Calculations on Na₂Li₂OSe (R3m) with GGA-PBEsol yield an electron effective mass m* of 0.31 m₀.

Calculations on Pb₃Ti₂SiO₉ (P4/mmm) (at p = 5 GPa) with GGA-PBEsol yield a hole effective mass (harmonic mean over directions) of 0.395 m₀.

Calculations on an atomically thin sheet of GeBiSbTe₄ with LAK (remark: doubtful) yield an ionisation energy of 5.08 eV.

With WC, we obtain for gamma-TiCu ((100) in-plane biaxial strain of +0.5%) a N(EF) of 0.622 states/eV per atom and a Fermi-surface average of vF of 3.921 10⁵ m/s.

With GGA-PBE, we obtain for ZrTiSi₂ (Cmmm) (remark: doubtful) a Fermi-surface average of vF of 3.673 10⁵ m/s.

With DFT-LDA, we obtain for Ni a D(E) averaged from about 0.2 eV below to about 0.2 eV above EF of 1.778 states/eV per atom, a Fermi-surface average of vF of 2.695 10⁵ m/s, a spin polarisation near the Fermi level of -79.47 % and a largest on-site spin moment of 0.634 Bohr magnetons. In experiments on Ni (Fm-3m), the ordered moment is 0.62 μB (for Ni, neutron scattering).

Calculations on MgHgS₂ (R3m) with PBE0@PBE yield a calculated smallest valence-to-conduction band gap at the same k-point of 2.339 eV.

With GGA-PBEsol, we obtain for LaIr₃GeSi (P6₃/mmc) an average volume per atom of 17.0 Å³/atom.

With GFN1-xTB (tight binding), we obtain for Ga2Al2NP3 (P1) an average volume per atom of 19.3 Å³/atom.

With HSEsol, we obtain for an atomically thin sheet of HfZrSeS₃O₂ (+2% equibiaxial in-plane strain) a calculated smallest valence-to-conduction band gap at the same k-point of 2.564 eV.

With r2SCAN meta-GGA, we obtain for Cu3Au-type HfRh₃ a lowest q = 0 optical phonon frequency ν_opt (minus sign if imaginary) of 132.3 cm^-1.

With GGA-PBE, we obtain for Pd a c44 of 65.48 GPa. Experimentally, it has a C44 of 71.37 GPa (single crystal, 293 K, ultrasonic).